* Zr2SiGeO8 in Pmmm, -1.5% biaxial strain in the (010) plane: PET-MAD-S 1.6+D3(BJ) (machine-learned potential) volume 10.5 Å³/atom
* diamond cubic tin: GGA-PBE volume 36.8 Å³/atom; vs lab value: volume = 34.19 Å³/atom (diffraction)
* Zn4S3Se in Pm: PET-OMat-S (machine-learned potential) volume 21.0 Å³/atom
* rock-salt yttrium monoselenide: vdW-DF2 volume 26.1 Å³/atom; vs lab value: volume = 23.76 Å³/atom (diffraction)
* rutile zinc fluoride: PBE+D3 volume 11.9 Å³/atom; vs lab value: volume = 11.56 Å³/atom (diffraction)
* Sn2GeSi5 in R3m, -1% biaxial strain in the (100) plane: PET-OMat-S (machine-learned potential) volume 24.1 Å³/atom
* Ba2PtAuAs2 in P-6m2, +1.5% biaxial strain in the (11-20) plane: r²SCAN volume 27.3 Å³/atom
* ZrSSe in Cm: PET-OMat-S (machine-learned potential) volume 25.3 Å³/atom